First-principles data

Compound, Space group, Case, Method, Remark, Result, experiment
Cl2 Pb2 Te1, "R3̄m, rhombohedral", -, vdW-DF3-opt2, without LO-TO splitting, top optical phonon 172 cm⁻¹, -
chalcopyrite GaP₀.₅As₀.₅, -, -, PBEsol, -, calculated band gap 1.10 eV, "GaP0.5As0.5 (alloy, F-43m): band gap = 2.0 eV (300 K)"
YSeO3F, P21/m, -, PBEsol, -, volume 16.5 Å³ per atom, -
LaRh2P2, I4/mmm, -, HSEsol, -, density of states within about 0.2 eV of the Fermi level 0.555 states/eV per atom, -
Ba1 O6 Sn1 Zr2, "Imm2, orthorhombic", -, HLE16, -, hole mass (harmonic mean over directions) 1.540 m_e, -
Al2 Se5, "C2/m, monoclinic", -3% uniaxial strain along [010], optB88-vdW, -, volume 25.0 Å³ per atom, -
Zr3MoIr2, Cmmm, on the lattice of Ti3MoIr2, MS2, -, density of states within about 0.2 eV of the Fermi level 0.435 states/eV per atom, -
Ge1 Pd1 Ti1, "P6̄2m, hexagonal", -, r2SCAN-L, -, density of states within about 0.2 eV of the Fermi level 0.485 states/eV per atom, -
Fr2 I6 Mn1, "Fm3̄m, cubic", -, HSE06, -, calculated band gap 0.30 eV, -
Ag2 Ba1 Ge1 S1 Se3, "P1, triclinic", -2% uniaxial strain along [100], PBEsol, -, lowest optical phonon at the zone centre (negative if imaginary) 30.02 cm⁻¹, -
Al1 Cu3, "P6₃/mmc, hexagonal", -, HISS+SOC, -, calculated band gap 0.00 eV, -
WVSiGe, Pmm2, on the lattice of WTiSiGe, v2-sregTM, -, density of states within about 0.2 eV of the Fermi level 0.733 states/eV per atom, -
rock-salt ZrN, -, +3% uniaxial strain along [111], r2SCAN, -, resistivity at 300 K 16.1 μΩ cm, "unstrained ZrN (NaCl type, Fm-3m): resistivity = 14 μΩ cm"
Lu3MoO6, R-3, -, PET-OMat-S (machine-learned potential), -, bulk modulus 158 GPa, -
Cd1 Se2 Sn1, "P4/mmm, tetragonal", on the lattice of CdPbSe2, PBEsol, -, density of states within about 0.2 eV of the Fermi level 0.195 states/eV per atom; mean Fermi velocity 7.210 10⁵ m/s, -
wurtzite GaP, -, +2.4% biaxial strain in the (10-10) plane, SCAN0, -, calculated smallest direct gap 2.982 eV, "GaP (wurtzite, P63mc): band gap = 2.13 eV (nanostructure, 4 K)"